Calculations on alpha-titanium (-0.8% biaxial strain in the (0001) plane) with SevenNet-l3i5 (machine-learned potential) yield a lowest optical phonon at the zone centre (negative if imaginary) of 87.61 cm⁻¹.
Measurements on unstrained InP (F-43m) find a volume of 25.27 Å³/atom (diffraction). With DFT (PBEsol), we obtain for zinc-blende InP (F-43m) (-0.5% biaxial strain in the (001) plane) a volume of 25.3 Å³/atom.
Calculations on V3CdN (Pm-3m, No. 221) (on the lattice of Ni3CdN) with DFT (PBEsol) yield a Drude plasma energy (mean over directions) of 3.895 eV, a resistivity times mean free path, ρλ (mean over directions) of 8.019 10⁻¹⁶ Ω m², a Poisson's ratio (Hill average) of 0.366, a longitudinal speed of sound in a polycrystal of 7.709 km/s, a transverse speed of sound in a polycrystal of 3.542 km/s and an elastic Debye temperature of 535.2 K.
Calculations on delafossite CuAlO2 (R-3m) (at 2 GPa) with revPBE yield a calculated smallest direct gap of 2.583 eV.
Calculations on Sn3Se2Te (P-3m1, No. 164) with DFT-LDA yield an energy of formation of -0.38 eV/atom.
With DFT (PBEsol), we obtain for TiTaC2 (R-3m, No. 166) (remark: without LO-TO splitting) a top optical phonon of 728 cm-1.
Calculations on L10 PtZn (P4/mmm) (at 2.5 GPa) with PET-OMAD-S (machine-learned potential) (remark: without LO-TO splitting) yield a top optical phonon of 209 cm-1.
Experiment gives Ta (Im-3m) a Poisson's ratio of 0.35 (annealed), a longitudinal speed of sound of 4.16 km/s (polycrystal), a transverse speed of sound of 2036 m/s (293 K) and a Debye temperature of 247 K (bcc, 0 K). Calculations on bcc tantalum with DFT (PBEsol) yield a Poisson's ratio (Hill average) of 0.357, a longitudinal speed of sound in a polycrystal of 4.169 km/s, a transverse speed of sound in a polycrystal of 1.966 km/s and an elastic Debye temperature of 253.0 K.